Computed values

r²SCAN run on FeRu4Hf3 (space group P4/mmm) finished: unit-cell edge length a = 3.194 Å, c = 12.54 Å
GGA-PBEsol run on BaPd2Ag4 (space group I4/mmm), neutral Ba vacancy, 28-atom cell, from the pure elements finished: formation energy E_f = 2.59 eV
RPA@r2SCAN run on ordered Na0.75Li0.25O (space group Cm) (remark: doubtful: the cell and its end members may not have kept one structure) finished: ΔE_mix vs. C2/m LiO and C2/m NaO = 37.92 meV atom⁻¹
HSE06+D3 run on ScSb5Se3Te6 (space group Cm) finished: theoretical direct gap Eg,dir = 0.901 eV
r2SCAN+D3(BJ) run on Al2In2Te5S (space group Cm) finished: formation enthalpy = -0.52 eV atom⁻¹
HSE run on NbAl2KO6 (space group C2/c), neutral vacant oxygen site (VO) (site 2 of 3), pure-element reservoirs, 40-atom supercell (remark: doubtful: it includes the strain energy of another functional's geometry) finished: formation energy E_f = 6.53 eV
GGA-PBEsol run on Ag5Sc4Mg (space group P4/mmm) (remark: without LO-TO splitting) finished: highest optical phonon frequency at Γ = 233 cm⁻¹
N12 run on ordered In0.625Al0.375As (space group R3m), tin-for-aluminum substitution (SnAl) (site 1 of 3), 1 in every 9 substituted (remark: doubtful) finished: net spin magnetisation per cell = 0.372 Bohr magnetons, highest spin moment of any atom = 0.053 Bohr magnetons
HSE run on Sr3SiO (space group Imma), Sn substituting for Si, 1 in 8 finished: theoretical maximum bandgap in the neighbourhood of the Fermi energy = 0.545 eV, theoretical E_LUMO − E_HOMO = 0.545 eV; vs experimental value: Sr3SiO (Pnma): optical gap 0.84 eV (from a Tauc plot for a direct gap, at room temperature, by diffuse reflectance, on a pressed powder)
HSE run on RuMoV(110) slab (space group P4/nmm), 8.5 Å slab (remark: doubtful: it includes the strain energy of another functional's geometry) finished: E_surf = 2.88 J/m^2
OFR2 run on Ir9Nb2Hf (space group P-3m1) finished: DOS near EF (about ±0.4 eV) = 0.479 states/eV per atom, ΔE_mix vs. Pm-3m NbIr3 and Pm-3m HfIr3 = -14.58 meV atom⁻¹
GGA-PBEsol run on Al3W6Nb2Ta (space group Immm) finished: Debye temperature derived from elastic moduli = 268.6 K
HSE12 run on ordered GaP0.5As0.5(010) slab (space group P21/m), 13.7 Å slab finished: theoretical Eg = 1.33 eV; vs experimental value: bulk GaP0.5As0.5 (alloy, F-43m): band gap 2.0 eV (300 K)
GGA-PBEsol run on V2MnBaLi2O8 (space group P-3), neutral vanadium antisite on the lithium site, 42-atom host supercell finished: net spin magnetisation per cell = 19 Bohr magnetons, highest spin moment of any atom = 4.018 Bohr magnetons
HISS+SOC run on NiNb(110) slab (space group P4/mmm), 3.8 Å slab finished: DOS near EF (about ±0.2 eV) = 0.632 states/eV per atom
HSE run on InGaAl3Sb5 (space group Cm), (010) surface, 8.8 Å film finished: theoretical direct gap Eg,dir = 1.316 eV
DFT-LDA run on BiSbSe2Te (space group P21/m), sheet, 1 layer finished: theoretical Eg = 0.87 eV; vs experimental value: bulk BiSbSe2Te (tetradymite solid solution, R-3m): band gap 0.3 eV (77 K, scanning tunneling spectroscopy)
MACE-MPA-0 (machine-learned potential) run on Ta2Ru (space group Fmmm) finished: isotropic shear modulus μ (Hill approximation) = 78.47 GPa, Hill Young's modulus EH = 214.9 GPa, single-crystal elastic constant C11 = 372.9 GPa, single-crystal elastic constant C12 = 226.4 GPa, single-crystal elastic constant C13 = 226.1 GPa, single-crystal elastic constant C33 = 366.9 GPa
r2SCAN-L run on InTi2N MAX phase, tin-for-indium substitution (SnIn), 1 in every 8 substituted finished: DOS near EF (about ±0.4 eV) = 0.548 states/eV per atom
HISS run on AgRhMg6 (space group C2/m), zinc-for-magnesium substitution (ZnMg) (13-fold site), 1 in every 24 substituted finished: DOS near EF (about ±0.4 eV) = 0.269 states/eV per atom
HSEsol run on Ru5PdGa5Pb (space group P1), far pair finished: DOS near EF (about ±0.4 eV) = 0.278 states/eV per atom
HSE run on W2TaTi (space group P-3m1), neutral vacant tungsten site (VW) (next to 4 Ti and 4 W), 36-atom host supercell finished: DOS near EF (about ±0.4 eV) = 0.836 states/eV per atom
DFT-LDA run on Hg2SiS4 (space group I-4), gallium-for-mercury substitution (GaHg) (site 2 of 2), 1 in every 10 substituted finished: theoretical maximum bandgap in the neighbourhood of the Fermi energy = 1.178 eV, theoretical E_LUMO − E_HOMO = 0.000 eV
r2SCAN+rVV10 run on BiCuBa (space group P63/mmc), tin-for-bismuth substitution (SnBi), 1 in every 8 substituted finished: substitution energy = 0.57 eV
GGA-PBEsol run on CuMn4O8(100) slab (space group C2/m), 7.6 Å slab finished: E_vac − E_VBM = 4.46 eV
PET-MAD-S 1.6 (machine-learned potential) run on V2InYO8 (space group I-4m2) (remark: doubtful: the cell is unstable against strain in DFT) finished: bulk modulus B0 = 147 GPa
r²SCAN run on ordered Ir3In0.5Al0.5 (space group P4/mmm) finished: DOS near EF (about ±0.4 eV) = 0.902 states/eV per atom
SevenNet-0 (machine-learned potential) run on AgZnGaS3 (space group Cm), (010) surface, 7.6 Å film finished: E_surf = 0.30 J/m^2
r2SCAN+D3(BJ) run on TiS2I2, antimony-for-sulfur substitution (SbS) (site 1 of 2) in a sheet, 1 in every 12 substituted (remark: doubtful) finished: electron affinity = 4.97 eV
HSE run on B4P2AsSb (space group Pmm2), germanium-for-boron substitution (GeB) (next to 2 P and 2 Sb), 1 in every 16 substituted (remark: doubtful: it includes the strain energy of another functional's geometry) finished: substitution energy = 2.74 eV
r2SCAN+D3(BJ) run on SnPdSe4 (space group C2/m) finished: unit-cell edge length a = 11.59 Å, b lattice parameter = 3.781 Å, c = 6.477 Å
GGA-PBEsol run on GaScY(100) slab (space group P4/nmm), 12.7 Å slab finished: E_surf = 1.28 J/m^2